Within PBEsol, a cluster of 3 Ru atoms on Si(111) with each top Si atom bonded to one CH$_{3}$ (lowest-energy structure found, unreacted with the surface) (remark: the same calculation in r2SCAN+rVV10 missed its lab check; rests on an intact structure that is metastable against reacting with the surface) is found to have an energy per atom relative to the bulk metal of 4.49 eV and a binding energy per atom against free atoms (positive if bound) of 3.28 eV.

CH$_{3}$NC(CH$_{3}$)NCH$_{2}$ on Ru(0001) was studied in RPBE//rev-vdW-DF2 (remark: the same calculation in rev-vdW-DF2 missed its lab check on binding energies), where its harmonic free energy of adsorption at 10 Pa (200 °C) equals -0.27 eV, its harmonic free energy of adsorption at 10 Pa (300 °C) equals 0.02 eV and its harmonic free energy of adsorption at 10 Pa (400 °C) equals 0.32 eV.

Within r²SCAN + Boltzmann transport with a constant mean free path, CaPdSn2 [Cmcm] (r2SCAN structure, axes a < c < b) (remark: this method missed its lab check; a component's sign depends on the scattering that is assumed; the bands' parts of the mean Hall coefficient nearly cancel, so unequal scattering could change even its sign) is found to have an ordinary weak-field Hall coefficient at 295 K (negative if electron-like) (field along a) of -2.04 ×10⁻¹⁰ m³/C, an ordinary weak-field Hall coefficient at 295 K (negative if electron-like) (field along b) of 3.95 ×10⁻¹⁰ m³/C, an ordinary weak-field Hall coefficient at 295 K (negative if electron-like) (field along c) of 2.89 ×10⁻¹⁰ m³/C and an ordinary weak-field Hall coefficient at 295 K (negative if electron-like) (averaged over directions) of 1.60 ×10⁻¹⁰ m³/C.

Within r²SCAN, Pd segregated at the Σ9 (221)[1$\bar{1}$0] symmetric tilt grain boundary in fcc Cu (replacing copper 2.2 Å from the grain-boundary plane, one solute atom for every 0.77 nm²) (remark: this method missed its lab check) is found to have a segregation energy from a substitutional site in bulk Cu (negative if bound) of -0.02 eV.

an isolated Cl⁰–Sc⁰ atom pair (zero of energy at infinitely separated atoms, lowest electronic state obtained) was studied in scalar-relativistic PBE0 (remark: not checked against measurements), where its interaction energy (1.6 Å apart) equals 2.845 eV, its interaction energy (1.8 Å apart) equals -2.039 eV and its interaction energy (2 Å apart) equals -3.981 eV.

Within LAK on r²SCAN geometries, a Zn atom (bonded to 4 O; 3.62 Å from the defect) at an O vacancy (charge 0; the missing O was bonded to 1 In, 1 Ga and 2 Zn; nearest metals Ga at 1.5 Å, Zn at 1.5 Å, In at 2.2 Å, Zn at 2.5 Å and Zn at 3.6 Å) in InGaZnO$_{4}$ (amorphous, quench rate = 3 K/ps) (remark: such values missed their lab check; a learned potential made the glass) is found to have a quadrupole coupling C_Q of ⁶⁷Zn of 31.4 MHz.

Within r²SCAN on r²SCAN+rVV10 geometries, the reaction Si-C + H2 → Si-H + H-C of one molecule with one Si-C bond in Si$_{40}$C$_{44}$H$_{60}$ model of a-SiC:H at 42 at% H (at one 1.97 Å bond picked for a low transition state, with the attacked Si bonded to 3 C and 1 Si, and the leaving C to 2 H and 2 Si at angles of 103°, 110° and 130° to the bond) (remark: not checked against measurements; the glass is a bond-switching model) is found to have an energy of the molecule beside the bond before it reacts (relative to the free gas and the empty glass) of 0.83 eV.

Li$_{3}$Zn$_{2}$Sn$_{4}$ [P6$_{3}$/mmc] was studied in r²SCAN, where its lattice constant a equals 4.509 Å and its lattice constant c equals 22.128 Å. Experiment gives Li3Zn2Sn4 (P63/mmc) a = 4.528, c = 22.119 Å (293 K, diffraction).

Within HSE06 on r²SCAN+rVV10 geometries, polar orthorhombic (Pca21) Hf$_{0.5}$Zr$_{0.5}$O$_{2}$ ((101) growth plane, +2% biaxial strain, disorder represented by a single quasi-random Hf$_{16}$Zr$_{16}$O$_{64}$ supercell) (remark: not checked against measurements) is found to have a computed band gap of 5.63 eV.

Within rev-vdW-DF2, monatomic hydrogen adsorbed on the (111) facet of NiSi terminated by both Ni and Si after uptake of 10.4 oxygen adatoms per square nanometer (slab cell with a surface area of 1.16 nm²) (remark: the surface itself rearranges; the layer rearranges into a lower form than its reference; the layer has a lower arrangement that the search missed; the search may have missed a lower arrangement of the layer; may include a further rebuilding of the surface) is found to have a net Bader charge on the adsorbate of -0.49 e, a work function change on adsorption of 0.06 eV and a highest harmonic wavenumber of the adsorbate of 1499 cm-1.

Within r²SCAN, an O atom (bonded to 2 Ga and 1 Zn at 1.81 to 1.94 Å) in amorphous gallium zinc oxide with an atomic Ga:Zn ratio of 1:1 (quenched structure 2, no defects) (remark: such values missed their lab check; a learned potential made the glass) is found to have a quadrupole coupling C_Q of ¹⁷O of 5.72 MHz and a field-gradient asymmetry η of 0.47.

gaseous MoO(NH2)2 (name: diamidooxomolybdenum) was studied in ωB97M-V without VV10//ωB97X-D3(BJ) (remark: not checked against measurements; a ground state's spin is unsure), where its mean static electronic polarizability equals 9.97 Å³.

Within B3LYP-D4/C-PCM, the third transition state in the aqueous cleavage of the Si-N bond of SiCl(OH)2-NHSiH3 (a cluster model of nitride with leftover Cl) by water (3 further explicit waters, in pure water, associative path; at this point: H transfer) is found to have a Si-N distance (bond to the leaving group) of 1.795 Å and a magnitude of the imaginary frequency of 857 cm-1.

Within PBEsol on rescaled r²SCAN geometries, a free-standing 2.11 nm diameter [111] nanowire of Mo [Im-3m] (61 atoms per repeat) (remark: this method missed its lab check on elements' work functions) is found to have a work function of 4.53 eV.

Within r²SCAN, an O atom (bonded to 1 In and 3 Zn; 3.81 Å from the defect) at an O vacancy holding one H (charge -1; as H on metal; the missing O was bonded to 2 In and 2 Zn; nearest metals In at 2.2 Å, In at 2.2 Å, Zn at 2.5 Å, Zn at 2.9 Å and Zn at 3.0 Å) in non-crystalline In–Ga–Zn oxide with [In]:[Ga]:[Zn] = 2:1:2 (remark: not checked against measurements; a learned potential made the glass; it may ionize in a larger cell; metals trap two of the electrons, and in HSE06 such forms are almost never as stable as charge +1; includes a lasting rearrangement of the glass; without the cell's charged background, about 0.2 eV higher per unit of positive charge; with the core hole its sign may differ) is found to have an initial-state O 1s binding-energy shift (relative to its element's mean in the defect-free film) of 0.01 eV and an initial-state O 1s binding-energy shift (relative to the same atom without the defect) of 0.19 eV.

Si3Ge (P-4m2) with Ga on 3.12% of the Ge sites (3.8×10²⁰ cm⁻³) (ordered alloy, periodic array of neutral dopants, at the undoped r2SCAN lattice, no spin-orbit coupling) was studied in LAK on r²SCAN geometries (remark: not checked against measurements), where its number of free holes per dopant equals 1.

the gas-phase oxidative addition MoI4 + HCl → MoHClI4 was studied in r²SCAN-D4//ωB97X-D3(BJ) (remark: the same calculation in ωB97M-V missed its lab check on activation energies), where its activation enthalpy at 298 K (from separated reactants, singlet path) equals 106.7 kJ/mol.

Within r²SCAN, O at the coincidence interface of Cu(111) with O-terminated α-quartz SiO2(0001) (site of lowest segregation energy, one solute atom per 0.66 nm², near-coincidence match of 4:1 surface cells, in-plane rotation 0°, misfit accommodated by straining SiO$_{2}$ 2.8% and 2.8%) (remark: an idealized interface, with no sites tried inside the SiO2) is found to have a shortest O-Cu distance from the solute of 1.85 Å, a Bader charge of the O solute of -1.03 e and a Voronoi volume of the O solute of 11.8 Å³.

fcc rhodium (111) surface with one adsorbed hydrogen atom per cell (surface unit cell of area 100 Å²) was studied in r²SCAN + Boltzmann transport (remark: this method missed its lab check), where its diffuseness 1 - p of electron scattering (share of drift momentum lost, 0 if specular) equals 0.654, its added resistivity times thickness per surface of a thick film equals 3.39 μΩ cm nm, its diffuse-scattering cross-section per defect equals 2.0 Å² and its rise in resistivity times thickness over the clean surface's, scaled to one defect per nm² equals 0.10 μΩ cm nm.

anatase TiO$_{2}$ with 3 Ti replaced by Sn in a supercell of 8 formula units (one special quasirandom structure, stress-free, space group P2, axes of the ideal anatase cell ordered a ≤ b) was studied in LDA (remark: the same calculation in PBEsol on the r2SCAN+rVV10 structure missed its lab check), where its optical permittivity along a equals 5.46, its optical permittivity along b equals 5.46 and its optical permittivity along c equals 5.32.

The reaction MoO2Cl2 → MoOCl2* + O* on bare NiAl(110) (0.92 nm² cell, gas at 10 Pa) was studied in transition-state theory on r²SCAN+rVV10 (remark: this method missed its lab check on sticking probabilities; a structure isn't fully relaxed; other bonds change too; the product can fall back, so it assumes a further step that takes 1 s; with estimated vibrations), where its log10 of the net rate per site in s⁻¹, ignoring competing reactions (150 °C) equals -5.4, its log10 of the net rate per site in s⁻¹, ignoring competing reactions (250 °C) equals -4.3, its log10 of the net rate per site in s⁻¹, ignoring competing reactions (350 °C) equals -3.5 and its log10 of the net rate per site in s⁻¹, ignoring competing reactions (450 °C) equals -2.9.

Within r²SCAN+rVV10//rev-vdW-DF2, HCHO adsorbed on Ni-terminated δ-Ni$_{2}$Si(100) (axes b < a < c) (remark: the same calculation in rev-vdW-DF2 missed its lab check) is found to have an adsorption energy (negative if bound) of -1.30 eV and a formation energy (against CH4(g), H2O(g) and H2(g)) of 1.31 eV.

Within r²SCAN ΔSCF on r²SCAN+rVV10 geometries, a surface Ru atom (bonded to 6 Al and 4 Ru, and to O of the adsorbate; level with the adsorbate-free surface's top heavy atom; one of 4 alike) beside reacted H2O2 (split into 2 × OH (on Al and Ru)) on bare, unpassivated (110) RuAl (1.00 nm⁻² coverage) (remark: its lab check passed, but had no case like this; its calibration, in a metal, may not carry over; other products may be lower) is found to have a core-level Ru 3d5/2 binding energy (from the Fermi level, calibrated to one measured line) of 278.65 eV.

The reaction HfBr3* + F* → Hf vacancy + HfFBr3(g) at a top Hf atom (originally bonded to 5 F and 1 O) on amorphous HfO$_{2}$ film surface carrying 6.7 fluorine atoms per nm² (1.19 nm² slab cell) was studied in r²SCAN+rVV10 (remark: not checked against measurements; a state may be metastable; one patch of a glass that a learned potential made; the surface is metastable, as it has a lower form), where its desorption energy of the etch product equals 4.13 eV.

Within HSE06, a Si vacancy near the SiO$_{2}$/Si(110) interface (2.9 Å into the Si from interface 1, at a site bonded to 4 Si) (remark: one site in one model) is found to have a net spin moment (charge state -2) of 0.00 μB and a shortest distance across the vacancy, Si-Si (charge state -2) of 2.56 Å.

the gas-phase dissociative ionization e⁻ + BMe3(AsH3) → BMe3 + AsH3⁺ + 2 e⁻ was studied in r²SCAN-D4//ωB97X-D3(BJ) (remark: not checked against measurements), where its thermochemical threshold energy at 0 K equals 9.76 eV.

Within HSE06 on r²SCAN geometries, the perfect screw dislocation in aluminum phosphide (AlP) [F$\bar{4}$3m] (Burgers vector 1/2⟨110⟩, line along ⟨110⟩, core structure: glide set, reconstructed with a double period, dipole array with cores 19 Å apart) (remark: this method missed its lab check) is found to have a highest filled level above the bulk valence band (with a bulk gap of 2.28 eV) of 0.34 eV and a lowest empty level above the bulk valence band (with a bulk gap of 2.28 eV) of 2.20 eV.

Within B2GP-PLYP-D3(BJ)//ωB97X-D3(BJ), the gas-phase dissociation Zr(NMe2)(OH)3 → Zr(NMe2)(OH)2 + OH (remark: not checked against measurements) is found to have a bond dissociation energy at 0 K of 5.35 eV.

Cr on Ga's site in wurtzite GaN [P63mc] (charge +1, spin 1, about C3v symmetry, nucleus: Cr with 4 N at 1.87 to 1.88 Å, part of the defect and with the most spin) was studied in HSE06, where its net spin on the atom (in its Voronoi cell) equals 2.014 electrons, its net s spin on the atom (in its PAW sphere) equals 0.021 electrons, its net p spin on the atom (in its PAW sphere) equals 0.003 electrons and its net d spin on the atom (in its PAW sphere) equals 1.995 electrons.

Within LAK, molybdenum ditelluride (MoTe$_{2}$) [P2$_{1}$/m] (r2SCAN cell and atomic positions, with c > a > b) (remark: without dispersion, so weakly bound layers or chains may lie too far apart; its Fermi surface is small, so slight doping could change this greatly) is found to have a product ρλ of resistivity and mean free path (constant mean free path, from the conductivity's mean over directions) of 154 ×10⁻¹⁶ Ω m².

the gas-phase reaction SnH3(NEt2) → SnH3(NHEt) + C2H4 was studied in ωB97M(2)//PBE0-D3(BJ) (remark: not checked against measurements), where its activation enthalpy at 298 K (one step) equals 261.0 kJ/mol.

the gas-phase dissociative electron attachment e⁻ + SiH(NMe2)2 → SiH(NMe2)⁻ + NMe2 was studied in r²SCAN-D4//ωB97X-D3(BJ) (remark: not checked against measurements), where its thermochemical threshold energy at 0 K equals 1.96 eV.